First-principles data

- PdNi (space group C2/m): MACE-MPA-0 (machine-learned potential) enthalpy of formation 0.03 eV per atom
- L11 NiCu (space group R-3m, rhombohedral), -1% biaxial strain parallel to (0001): EAM (force field) atomic volume 11.2 Å³ per atom
- rock-salt lithium bromide (space group Fm-3m, cubic), +5.4% [001]/[110] shear strain: PBE lowest zone-center optical phonon frequency (negative if imaginary) 137.1 cm^-1, average high-frequency dielectric constant 3.418, long-wavelength refractive index n_∞ averaged over polarisation directions 1.849; vs lab value: unstrained LiBr (Fm-3m): electronic permittivity = 3.16 (293 K); unstrained LiBr (rocksalt, Fm-3m): refractive index = 1.78 (single crystal)
- Mn3Rh2Al3 (space group P-6m2): PBEsol (remark: doubtful: it includes the strain energy of another functional's geometry) enthalpy of formation -0.23 eV per atom
- HfSiC2 (space group R3m, rhombohedral), +2.25% [11-20]/[1-100] shear strain: LDA (remark: without LO-TO splitting) highest-frequency Γ mode without LO–TO splitting 791 cm^-1
- YAlGa2N4 (space group Cm, monoclinic), fixed YScGa2N4 cell: PBE mean nearest-neighbour (NN) spacing 2.102 Å, ⟨d_NN⟩ (Al site, 6-fold coordination) 2.189 Å
- BaPbSn2O6 (space group Pmm2, orthorhombic), pressure: 8 GPa: TPSS atomic volume 13.4 Å³ per atom
- TiRu2Al (space group P4/mmm), +3% uniaxial strain along [001]: LDA atomic volume 13.6 Å³ per atom
- hcp zinc metal (space group P63/mmc, hexagonal): PET-OMat-S (machine-learned potential) atomic volume 15.1 Å³ per atom; vs lab value: volume = 15.21 Å³/atom (diffraction)
- beta-stannous selenide, +1.5% biaxial strain parallel to (010): rev-vdW-DF2 m_e* 0.09 m_0
- Nb3AsP2 (space group Cm, monoclinic), (001)-plane biaxial strain: +4.5%, cell clamped out of plane: PET-MAD-S 1.6 (machine-learned potential) energy relative to the unstrained structure 72.16 meV/atom, average in-plane normal stress (+ tensile, − compressive) 14.59 GPa
- Pb2TeS (space group R-3m, rhombohedral): vdW-DF-cx atomic volume 30.1 Å³ per atom
- LiZr2S4 (space group C2/m), -2.4% biaxial strain in the (100) plane: MS2 calculated electronic band gap 0.00 eV
- TaNbN2 (space group P3m1, trigonal): PBEsol unit-cell edge length a 3.136 Å, unit-cell edge length c 6.010 Å, calculated density 9.791 g/cm3, mean nearest-neighbour (NN) spacing 1.968 Å
- Hf2CN (space group Pmmm, orthorhombic): optB88-vdW electronic DOS in a window of about ±0.4 eV centered on the Fermi energy 0.221 states/eV per atom
- Heusler FeCo2Ge (space group Fm-3m), at 7.5 GPa: PBE Fermi velocity averaged over the Fermi surface 2.684 10⁵ m/s, highest spin moment of any atom 2.790 Bohr magnetons
- PbSrNb2O6 (space group P4/mmm, tetragonal), fixed BaSrNb2O6 cell: PBE electronic DOS in a window of about ±0.2 eV centered on the Fermi energy 0.330 states/eV per atom
- TiMoRu3Ni3 (space group P4mm, tetragonal): vdW-DF2 atomic volume 14.2 Å³ per atom
- C15 CaPt2: AM05 atomic volume 18.3 Å³ per atom
- L12 TaCo3 (space group Pm-3m, cubic): WC electronic DOS in a window of about ±0.2 eV centered on the Fermi energy 1.002 states/eV per atom, Fermi velocity averaged over the Fermi surface 2.510 10⁵ m/s
- KAlZr2O6 (space group P4/mmm, tetragonal): LDA (remark: doubtful: it includes the strain energy of another functional's geometry) enthalpy of formation -2.66 eV per atom
- stishovite (SiO2) (space group P42/mnm): r2SCAN (remark: doubtful: it includes the strain energy of another functional's geometry) relative energy E_rel (reference: P3221 structure) 132.5 meV/atom
- Ge3Si2 (space group R3m, rhombohedral), +3% biaxial strain parallel to (100): HSE06 (remark: doubtful: the step to a band edge, which was taken from another method's bands, may not hold here) calculated electronic band gap 0.39 eV; vs lab value: Si0.4Ge0.6 (alloy, amorphous): optical gap = 1.41 eV (film, hydrogenated alloy)
- In2GaAlS6 (space group Cm): PBE0@PBE calculated electronic band gap 2.60 eV
- NiClI (space group R3m, rhombohedral), pressure: 2 GPa: LDA (remark: without LO-TO splitting) highest-frequency Γ mode without LO–TO splitting 241 cm^-1
- bcc elemental iron: revPBE net magnetic moment μ 2.16 μB/atom; vs lab value: saturation moment per atom = 2.2 μB (bcc)
- TiWCo4 (space group F-43m, cubic): PET-OMat-S (machine-learned potential) (remark: without LO-TO splitting) highest-frequency Γ mode without LO–TO splitting 382 cm^-1
- γ-lithium aluminium oxide: PBEsol enthalpy of formation -2.75 eV per atom; vs lab value: formation enthalpy = -1188.7 kJ/mol (γ, 298.15 K, solution calorimetry)
- Li5FeTi6O16 (space group Pm, monoclinic): PBE+U unit-cell edge length a 5.938 Å, b-axis length 5.964 Å, unit-cell edge length c 8.439 Å, conventional unit cell angle β 90.50 degrees
- Al3AsSb2 (space group P3m1, trigonal), -3% biaxial strain parallel to (10-10): PBE+D3 (remark: doubtful: the gap is so narrow that the bands may be inverted) m_e* 0.12 m_0
- ThPd2H2 (space group P6/mmm, hexagonal), fixed ThNi2H2 cell: r2SCAN lowest zone-center optical phonon frequency (negative if imaginary) -26.10 cm^-1
- GaB3N3As (space group Pmm2, orthorhombic): MS2 (remark: doubtful) hole effective mass (harmonic mean over directions) 0.420 m_0